orthorhombic KBiHfS4 (No. 25) | PET-MAD, harmonic (on a structure that the potential relaxed and DFT didn't) | lowest Γ-point optical phonon frequency from a machine-learned potential (negative if imaginary) 19 cm^-1 | MLIP highest zone-center phonon frequency without the non-analytical correction 311 cm^-1 | MLIP-predicted frequency of the softest cell-doubling mode (negative for an unstable mode) 14 cm^-1 | frequency of the most unstable phonon mode with a machine-learned interatomic potential (negative, or 0 if all modes are stable) 0 cm^-1 | highest phonon frequency from a machine-learned interatomic potential 326 cm^-1 | mean phonon frequency ⟨ω⟩ (MLIP) 170 cm^-1
cubic Ca2Sn (No. 225) | r²SCANh | magnetic moment per atom 0.00 Bohr magnetons per atom
monoclinic MnFe3CoB5 (No. 11) | r2SCAN meta-GGA | volume 8.0 Å^3/atom
KGdCuI5 (C2/c) | r²SCAN+rVV10 | enthalpy of formation -1.22 eV/atom
tetragonal EuGd2S4 (No. 122) | DFT (PBE) | enthalpy of formation -2.13 eV/atom
cubic Co7Zn (No. 229) | r2SCAN meta-GGA | magnetic moment per atom 1.60 Bohr magnetons per atom
trigonal Rb3NiPd2F9 (No. 164) | PBE+U | volume 15.8 Å^3/atom
tetragonal Ru2IrO6 (No. 136) | DFT (PBE) | B0 261 GPa
RbPbBr3 (Pnma) | HSE06 with spin-orbit coupling | calculated band gap Eg 3.15 eV
cubic La3Pt3Bi4 (No. 220) | r2SCAN meta-GGA | density 11.41 g/cc | energy above the convex hull of competing phases 27 meV atom⁻¹ | cohesive energy per atom 4.82 eV/atom | DOS at the Fermi level 0.79 per eV per atom
monoclinic NaLiV2O6 (No. 5) | r2SCAN meta-GGA | magnetic moment per atom 0.00 Bohr magnetons per atom
orthorhombic Rb2Te2 (No. 55) | r²SCAN+rVV10 | volume 38.9 Å^3/atom
sodalite-type LaB3C3, spin-unpolarized | DFT (PBE) | enthalpy of formation -0.09 eV/atom
Cs2NiPdCl6 (Fm-3m) | r²SCAN+U+rVV10 | enthalpy of formation -1.43 eV/atom
monoclinic GaCrO3 (No. 12) | r²SCAN+U | maximum local moment m_max 2.45 μB | net magnetization 0.00 T | E(lowest non-FM order) − E(FM) -1.6 meV per magnetic atom
tetragonal Mn9Ga7Ge4 (No. 99) | r2SCAN meta-GGA | enthalpy of formation -0.15 eV/atom
HfTiFe4 (F-43m), double counting: fixed, kelvin: 600 | PBEsol+DMFT at 600 K with a fixed double counting, paramagnetic | band gap of the paramagnetic state from DMFT 0.0 eV | m*/m_band (DMFT) 2.0 | Sommerfeld parameter γ per f.u. in dynamical mean-field theory (DMFT) 63.4 mJ/(mol K²) | largest persistent on-site moment along one axis in the paramagnetic DMFT solution 0.9 μB | maximum root-mean-square z component of the instantaneous local moment in DMFT 2.00 μB
rhombohedral TlLu2Cl7 (No. 146) | HSE06 hybrid DFT | magnetic moment per atom 0.00 Bohr magnetons per atom
tetragonal RbInTe2 (No. 140) | DD-r²SCANH with spin-orbit coupling | difference between the lowest direct and fundamental band gaps (E_dir − Eg) in DD-r2SCANH 0.53 eV
orthorhombic Eu2SiO4 (No. 20) | r²SCAN+U, with Eu²⁺ and U = 5 eV | r2SCAN+U energy of the lowest unoccupied 4f state 12.3 eV | position of the highest occupied 4f level (r2SCAN+U) 2.4 eV
tetragonal AgGaSnSe4 (No. 82) | r²SCAN+rVV10 | density 5.44 g/cc | energy above the convex hull of competing phases 11 meV atom⁻¹ | cohesive energy per atom 3.40 eV/atom [measured: AgGaSnSe4 (tetragonal): density 5.419 g/cm³ (calculated from X-ray cell)]
monoclinic LuTaO4 (No. 11) | r²SCANh | magnetic moment per atom 0.00 Bohr magnetons per atom
tetragonal Fe2Be (No. 140), double counting: fixed, kelvin: 600 | PBEsol+DMFT at 600 K with a fixed double counting, paramagnetic | band gap of the paramagnetic state from DMFT 0.0 eV | m*/m_band (DMFT) 2.9 | Sommerfeld parameter γ per f.u. in dynamical mean-field theory (DMFT) 43.1 mJ/(mol K²) | largest persistent on-site moment along one axis in the paramagnetic DMFT solution 1.3 μB | maximum root-mean-square z component of the instantaneous local moment in DMFT 2.12 μB
tetragonal ZrCoZnAl4 (No. 123) | r2SCAN meta-GGA | magnetic moment per atom 0.00 Bohr magnetons per atom
AuCu3-type PrSn3 | DFT (PBE) | enthalpy of formation -0.50 eV/atom [measured: formation enthalpy -55.94 kcal/mol (AuCu3 type, 298 K, DTA)]
monoclinic TiV2O7 (No. 11) | r²SCAN+rVV10 | enthalpy of formation -2.72 eV/atom
monoclinic UFeSi2 (No. 11) | DFT (PBE) | volume 15.9 Å^3/atom
CsV2O5 (Ama2) | r²SCAN+U | maximum local moment m_max 0.65 μB | net magnetization 0.00 T | E(lowest non-FM order) − E(FM) -7 meV per magnetic atom
MoPt3 (Pm-3m) | DFT (PBE) | magnetic moment per atom 0.47 Bohr magnetons per atom
Sc(CN2)F (Pmmm) | r2SCAN meta-GGA | density 2.42 g/cc | cohesive energy per atom 6.17 eV/atom
Eu2GaAl3 (R-3m) | r2SCAN meta-GGA | maximum local moment m_max 6.84 μB | net magnetization 0.00 T | magnitude of the spin polarization at the Fermi level 0.0 % | E(lowest non-FM order) − E(FM) -7 meV per magnetic atom
hexagonal Ag2TeS3 (No. 185) | r²SCAN+rVV10 | volume 21.4 Å^3/atom [measured: Ag2TeS3 (Cc): volume 22.90 Å³/atom (diffraction)]